First-principles data

crystal & symmetry & method & remark & E$_f$ [eV per atom] & experiment \\
\hline
HfZr3N4 & Pm-3m & PET-OMAD-S (machine-learned potential) & - & -1.97 & - \\
GaAlNP & P3m1 & RPBE & doubtful: it includes the strain energy of another functional's geometry & -0.38 & - \\
Pb$_6$SSe$_5$ & C2/m & PBE & - & -0.56 & - \\
Cd6Mg5HgS6Te6 & P31m & r²SCAN & - & -0.83 & - \\
VReSi4 & C2/m, #12 & PET-OMat-S (machine-learned potential) & - & -0.44 & - \\
Hf$_2$Ti$_2$NbC$_2$N$_3$ & Imm2 & SevenNet-0 (machine-learned potential) & - & -1.39 & - \\
MoTaW2Ge2Si6 & I4mm, tetragonal & PBEsol & - & -0.40 & - \\
Ba2Sn2Hf3ZrO12 & Cm & PBEsol & - & -3.02 & - \\
LiAuSn$_2$ & P$\bar{3}$m1 & PET-OMat-S (machine-learned potential) & - & -0.29 & - \\
TaNb3C2N2 & Pmm2 & TPSS & doubtful: it includes the strain energy of another functional's geometry & -0.78 & - \\
tetragonal perovskite SrTaNO$_2$ & - & MACE-MPA-0 (machine-learned potential) & - & -2.48 & - \\
PdTaNbS6 & Cm & rev-vdW-DF2 & doubtful: it includes the strain energy of another functional's geometry & -1.01 & - \\
MnNiTe$_2$ & P$\bar{3}$m1 & PBE & doubtful: it includes the strain energy of another functional's geometry & -0.12 & - \\
wurtzite AlSb & P6$_3$mc & r²SCAN & doubtful: it includes the strain energy of another functional's geometry & -0.25 & AlSb (F-43m): formation enthalpy = -50.4 kJ/mol \\
Sc$_3$B$_5$P$_8$ & Pm & PET-OMat-S (machine-learned potential) & - & -0.40 & - \\
HfZrTiSiO8 & I-4m2 & MACE-MPA-0 (machine-learned potential) & - & -3.31 & - \\
orthorhombic perovskite CaZrO$_3$ & - & LDA & doubtful: it includes the strain energy of another functional's geometry & -3.80 & formation enthalpy = -1766.9 kJ/mol (298 K) \\
ordered In$_{0.25}$Al$_{0.75}$N & P3m1 & r²SCAN & - & -1.15 & - \\
Ca$_3$Si$_5$Ge & R3 & PBE & - & -0.37 & - \\
Al2B3As3P2 & Cm & PBEsol & - & -0.10 & - \\
Zn2InAlGa2O8 & Cm, #8 & PBE & - & -1.87 & - \\
Sc$_2$GaN$_3$ & P$\bar{3}$m1 & PBEsol & doubtful: it includes the strain energy of another functional's geometry & -1.42 & - \\
SnGe$_2$Te$_3$ & Cm & LDA & doubtful: it includes the strain energy of another functional's geometry & -0.13 & - \\
BaSrZr$_2$O$_6$ & Fm$\bar{3}$m & r²SCAN & - & -3.62 & - \\
Sn2SSe3 & P21/m & LAK & doubtful: it includes the strain energy of another functional's geometry & -0.37 & - \\
Au2AgSn3 & P-6m2 & PBEsol & - & -0.16 & - \\
TaNb$_2$Ge$_6$ & C222 & PBE & - & -0.32 & - \\
NiHg2CdPb2 & R-3m & PBE & doubtful: it includes the strain energy of another functional's geometry & 0.12 & - \\
massicot (PbO) & - & LDA & doubtful: it includes the strain energy of another functional's geometry & -1.31 & formation enthalpy = -217.3 kJ/mol (at 298 K) \\
PbAs2O6 & P-31m & r2SCAN+rVV10 & - & -1.50 & - \\
Mn$_2$FeCo$_2$Ni$_7$ & Pm & r²SCAN & - & -0.14 & - \\
VTaC$_2$ & P4/mmm & PBE & - & -0.54 & - \\